We ran r²SCAN+rVV10 on H7NPb2S (Cc) and found that its harmonic average of the effective mass of holes over crystal directions is 0.821 m_0.
When copper(I) dicyanamide (Cmcm) (ε = +2% along [001], all other strain components zero) is calculated with HSE06+D3 (remark: doubtful), the harmonic average of the effective mass of holes over crystal directions is 1.048 m_0.
We ran DFT-HSE06 on SnSi4O9 (C2) (at 3 GPa) and found that its volume is 11 Å³/atom.
We ran DFT-r2SCAN on Co8In3Mn4Zn (Pm-3m) ((110) biaxial strain, ε = -0.5%) (remark: doubtful) and found that its ΔE vs. the undeformed cell is 0.468 meV atom⁻¹ and its mean in-plane stress (negative in compression) is -1.367 GPa.
When AgAlCd2Se4 (Cm) (uniaxial strain ∥ [100]: +3%) is calculated with MN12-SX, the theoretical Eg^dir is 1.137 eV.
When WCo5Pd2 (Fmmm) is calculated with DFT-PBEsol, the theoretical density is 11.97 g/cm^3, the mean distance to the closest neighbouring atom is 2.489 Å, the cell length a is 5.174 Å, the unit cell dimension b is 7.062 Å, the c-axis lattice parameter is 10.50 Å and the average nearest-neighbor distance at the 12-coordinate Co site is 2.563 Å.
When BaMoSe3W2 (P2_1/m) is calculated with DFT-PBEsol, the volume is 22 Å³/atom.
We ran GAM on PtTa (Pm-3m) (remark: without LO-TO splitting) and found that its highest-frequency Γ mode without LO–TO splitting is 103 cm⁻¹.
We ran DFT (LDA) on AgCo (P4/nmm) and found that its total magnetic moment per atom is 0.8 μB/atom.
We ran DFT-HSE06 on Al4NbPt2W2 (C222) (at 2 GPa) (remark: doubtful: the average over energy may be far from the value at the Fermi level itself, and can even change the other way) and found that its D(E) averaged from about 0.2 eV below to about 0.2 eV above EF is 0.433 states/eV per atom.
Experiment gives unstrained TaSi2 (P6422) a band gap of 0 eV (a metal, no gap). We ran OFR2 on TaSi2 (C2/m) (-3% uniaxial strain along [001], other dimensions held) and found that its theoretical VBM–CBM gap is 0.0 eV.
When CoNi2O6Ta (R3) is calculated with DFT-r2SCAN, the volume is 10 Å³/atom.
When HfO6SnZr (P3m1) is calculated with DFT-PBEsol, the harmonic average of the effective mass of holes over crystal directions is 0.972 m_0.
We ran rSCAN on GaPtZr4 (I422) and found that its D(E) averaged from about 0.2 eV below to about 0.2 eV above EF is 0.982 states/eV per atom.
We ran SevenNet-l3i5 (machine-learned potential) on C2CoO6Pb (R-3m) and found that its volume is 12 Å³/atom.
We ran HSE06+D3(BJ) on Cl7FeTe (P1) and found that its total magnetic moment per atom is 0.6 μB/atom.